Simulation summary

| compound | symmetry | case | theory | remark | result | lab value |
|---|---|---|---|---|---|---|
| Cu2O(SO4) | C2/m | - | a test of r2SCAN+rVV10's magnetic order (no splitting calculated) | - | mean altermagnetic spin-splitting energy calculated with the HSE06 hybrid functional 0.000 eV | - |
| NaSnAs | P63mc | - | r2SCAN | - | calculated smallest direct gap 0.79 eV | smallest direct gap = 0.76 eV (powder, diffuse reflectance) |
| Na6Ru3O10 | P1 | - | r2SCAN | - | max. atomic moment 1.41 μB | - |
| LaIrAs | I4_1md | - | r2SCAN | - | magnetization M 0.0 Bohr magnetons per atom | - |
| NiCoS4 | P2/m | - | r2SCAN | - | mass density 4.53 g/cm3; energy above the lowest-energy combination of other phases 19 meV/atom; crystal binding energy relative to isolated atoms 3.96 eV per atom; density of states at the Fermi energy 0.22 per eV per atom | - |
| Li3V2O5 | P-1 | - | r2SCAN+U | - | max. atomic moment 1.40 μB; magnetisation μ0M 0.00 T; min(E_non-FM) − EFM -20 meV per magnetic atom | - |
| CuFeF4 | I4/mcm | - | r2SCAN | the magnetic order is undecided | magnetization M 0.1 Bohr magnetons per atom | - |
| LiH6AsO6 | P31c | - | r2SCAN+rVV10 | - | mass density 3.06 g/cm3; energy above the lowest-energy combination of other phases 6 meV/atom; crystal binding energy relative to isolated atoms 3.87 eV per atom | - |
| NiRuO2(OH)2 | Fdd2 | - | r2SCAN+U | - | magnetization M 0.0 Bohr magnetons per atom | - |
| KNiCl3 | Pnma | - | r2SCAN+U+rVV10 | - | min(E_non-FM) − EFM -109.2 meV per magnetic atom | - |
| S2O3Cl4 | P-1 | no spin | r2SCAN+D4 | - | average volume per atom 22 A^3/atom | - |
| PuP | Fm-3m | - | r2SCAN | - | E_f -1.5 eV per atom | formation enthalpy = -318 kJ/mol (298 K) |